DFT results

monoclinic CuBSSe (Cc, no. 9), biaxial ε$_{∥}$ = -0.8%, (100) plane by HSE06 hybrid DFT => longest distance from Se to its first shell of neighbours 2.082 Å, strain normal to the (100) plane 0.491 %
Zr2RuPt3Si4 (P-4m2), at 15 GPa by PET-OMat-S (machine-learned potential) => volume 15.1 Å³ per atom
monoclinic Pb$_{7}$STe$_{6}$ (C2/m, no. 12), biaxial ε$_{∥}$ = +1%, (001) plane by r2SCAN meta-GGA => mean electron mass 0.21 electron masses
monoclinic Ca$_{6}$LiNa$_{2}$N$_{3}$S$_{3}$ (C2/m, no. 12) by GGA-PBEsol => hole mass (harmonic mean over directions) 0.543 m_e
monoclinic AlLiCu$_{4}$ (C2/m, no. 12), +2% axial strain along [001] at fixed cross-section by PET-OMat-S (machine-learned potential) => energy relative to the unstrained cell 2.350 meV/atom, uniaxial stress, positive in tension 2.937 GPa
TiZr2Se3Te3 (P3m1) by HSE06 hybrid DFT (remark: doubtful: it includes the strain energy of another functional's geometry) => energy of formation -1.17 eV per atom
hexagonal Bi$_{2}$GaZr$_{3}$Hf$_{3}$ (P$\bar{6}$2m, no. 189), biaxial ε$_{∥}$ = +3%, (11$\bar{2}$0) plane by MACE-MPA-0 (machine-learned potential) => volume 23.1 Å³ per atom
trigonal IrTa$_{2}$O$_{6}$ (P$\bar{3}$m1, no. 164), fixed Ru$_{2}$IrO$_{6}$ cell by GGA-PBEsol => computed band gap 0.00 eV
MnCo4In3 (R-3m) by HSE06 hybrid DFT => net moment 1.24 μB per atom
carbon dioxide phase III, external pressure of 8 GPa by DFT-LDA => volume 9.7 Å³ per atom [expt.: CO2 (Pa-3) at ambient pressure: volume 14.82 Å³/atom (150 K, diffraction)]
post-aragonite calcium carbonate (Pmmn, no. 59), external pressure of 6 GPa by rMGGAC (remark: doubtful: the run may have ended in a false, metastable or unconverged electronic or spin state) => computed smallest direct gap 5.415 eV
tetragonal Ni$_{3}$Hf$_{5}$ (P4/mmm, no. 123) by SevenNet-0 (machine-learned potential) (remark: without LO-TO splitting) => top optical phonon 129 cm⁻¹